Formula	Symmetry	Case	Theory	Remark	Result	measured
BaLiAgGeSe4	I-4	neutral Se-on-Ge antisite, 32-atom cell, from the pure elements	PET-OMat-S (machine-learned potential)	-	formation energy E<sub>f</sub> 2.19 eV	-
PtTe2	P-3m1	(10-10) surface, 3.5 Å film	DFT (LDA)	-	calculated minimum vertical band gap 1.203 eV	PtTe2 (1T monolayer, P-3m1): band gap 0.51 eV (monolayer, film, scanning tunneling spectroscopy)
In<sub>3</sub>AlGaP<sub>3</sub>As<sub>2</sub>	Cm	-	DFT (PBE)	-	effective mass of electrons 0.05 mₑ	-
Ni<sub>4</sub>AgZn<sub>5</sub>	P4/mmm	-	WC	-	N(E) within ~0.4 eV of E<sub>F</sub> 0.384 states/eV per atom	-
FeB-type TiSi	Pnma	neutral interstitial B (B<sub>i</sub>), 32-atom cell, Ti-rich growth conditions	DFT (r2SCAN)	doubtful: it includes the strain energy of another functional's geometry	formation energy E<sub>f</sub> 1.39 eV	-
Cd<sub>4</sub>STe<sub>3</sub>	Pmm2	-	DFT (LDA)	-	bulk modulus B 50 GPa	-
WMoGe<sub>2</sub>Si<sub>2</sub>	P4mm	substitutional vanadium impurity at the W site, 1 out of 4	DFT (PBE)	-	N(E) within ~0.4 eV of E<sub>F</sub> 0.245 states/eV per atom	-
SrSi2	P4132	-	DFT (r2SCAN)	-	E<sub>f</sub> -0.42 eV/atom	SrSi2 (I41/amd): formation enthalpy -120.9 kJ/mol (298 K, Knudsen effusion mass spectrometry and weight loss)